Computed values

SrCl2·2H2O in C2/c | HSE06 hybrid DFT | computed E_g (monolayer): 6.01 eV
Heusler Co2MnSi in Fm-3m, no. 225 | r2SCAN meta-GGA | Co local moment: 1.08 μB | Mn local moment: 3.08 μB | Si local moment: -0.07 μB; vs expt.: ordered moment = 0.75 μB (Heusler, for Co), ordered moment = 3.6 μB (L21, for Mn)
Ca3BN3 in P4/mmm, no. 123 | r2SCAN meta-GGA | volume: 14.6 A^3/atom; vs expt.: volume = 14.78 Å³/atom (diffraction)
ErCuS2 in Pnma, no. 62, V_S center, Wyckoff site 4c, atomic coordinates 0.3, 0.25, 0.26 | r2SCAN with HSE06 band edges (remark: further charges may be stable; 4f levels left out) | E(0/2+) - E_VBM: 1.26 eV | E_CBM - E(0/2+): 1.39 eV